Simulation summary

RbNbSe₃ (space group Cmc2₁, no. 36) by HSE06 hybrid DFT -> calculated band gap 0.51 eV
YScO₃ (space group Pnma, no. 62) by BLYP -> calculated band gap 4.41 eV; vs measured: YScO3 (amorphous): band gap 6.0 eV (film)
2H-WTe2 (space group P63/mmc), -1% uniaxial strain along [0001] by HSE06 hybrid DFT -> calculated band gap 1.23 eV; vs measured: WTe2 (Pmn21): band gap 0.07 eV (nanostructure, 1 layer, micro-focus laser ARPES at 30-40 K)
CdAsP (space group I2₁2₁2₁, no. 24) by DD-RSH-CAM -> calculated band gap 1.19 eV
NbNiGe (space group I4/mmm, no. 139) by HSE06 hybrid DFT -> calculated band gap 0.00 eV
zinc-blende AlAs (space group F-43m), +0.75% biaxial strain in the (001) plane by GLLB-SC -> calculated band gap 2.40 eV; vs measured: unstrained AlAs (F-43m): band gap 2.16 eV
B20 RuGe, uniaxial [001] strain of -3%, laterally clamped by r2SCAN meta-GGA (remark: doubtful: the gap is so narrow that the bands may be crossed or inverted) -> calculated band gap 0.08 eV; vs measured: unstrained RuGe (B20 cubic, P213): band gap 0.15 eV (ceramic, electrical resistivity)
18R-ZnS (space group R3m, no. 160) by HSE12 -> calculated band gap 3.76 eV; vs measured: ZnS (β, F-43m): band gap 3.6 eV (0 K)
Zn₃GaAlS₆ (space group R3m, no. 160) by GAM -> calculated band gap 0.00 eV
HfMoSe2Te2 (space group P-3m1) by HISS -> calculated band gap 0.00 eV
Mg5STe4 (space group R3m) by GW (G0W0@r²SCAN) -> calculated band gap 3.40 eV
InBNP (space group P3m1, no. 156), at p = 7.5 GPa by PBEsol0 -> calculated band gap 1.54 eV